crystal; space group; case; theory; result; observed
Ag1 Na1 Se1; P63/mmc; -; r²SCAN0; calculated lowest direct bandgap 1.617 eV; -
Ba1 N8 O1 Si6; Imm2; at a pressure of 3 GPa; B3LYP; calculated lowest direct bandgap 6.188 eV; -
Al3 As6 Ga2 In1; P3m1; +3% isotropic strain within the (0001) plane; DD-r²SCANH; calculated lowest direct bandgap 1.128 eV; -
Ga1 N4 Sc2 Y1; Cmmm; -; r²SCAN; calculated lowest direct bandgap 0.903 eV; -
Ca2 In4 O7 S1; R3m; -; HSE06; calculated lowest direct bandgap 2.684 eV; -
Sr2AgAs; Fm-3m; on the lattice of Ba2AgAs; HSE06; calculated lowest direct bandgap 0.213 eV; -
Ag3 P1 S4; Pmn21; +0.5% isotropic strain within the (001) plane; HSE06; "calculated lowest direct bandgap 2.203 eV; energy relative to the unstrained structure 0.241 meV atom⁻¹; avg. in-plane stress (+ = tension) 0.359 GPa"; unstrained Ag3 P1 S4 (Pmn21): band gap = 2.43 eV (powder, diffuse reflectance)
Br2 I4 Na1 Rb2 Rh1; C2/m; -; DD-r²SCANH; calculated lowest direct bandgap 3.483 eV; -
rhombohedral BaTiO3; -; (10-10) plane strained biaxially by +3%, remaining dimensions unchanged; RS-DDH; calculated lowest direct bandgap 4.882 eV; unstrained BaTiO3 (tetragonal, P4mm): smallest direct gap = 3.13 eV (single crystal, 298 K, from k^2 extrapolation, optical absorption edge)
C3 Si2 Ti1; P3m1; at a pressure of 10 GPa; HSE06; calculated lowest direct bandgap 1.804 eV; -
B1 Cu2 Ga1 S4; I-4; +4.5% [100] uniaxial strain, lateral dimensions fixed; HSE06; "calculated lowest direct bandgap 2.862 eV; energy relative to the unstrained structure 13.39 meV atom⁻¹; uniaxial stress (tension positive) 5.612 GPa"; -
Br2 Sr1; P42/mnm; -; r²SCAN; calculated lowest direct bandgap 5.107 eV; -
K2YBiS4; P2/m; -; mTASK; calculated lowest direct bandgap 3.591 eV; -
Ba1 N2 Ti1; P4/nmm; -; HSE06; calculated lowest direct bandgap 1.935 eV; -
Ga2 S1 Se1 Te2 Zn1; P1; -1% isotropic strain within the (100) plane; DD-PBE0; calculated lowest direct bandgap 2.047 eV; -
MgZnCuInS4; I-4; +2.25% shear strain between [001] and [110]; TASK; calculated lowest direct bandgap 2.021 eV; -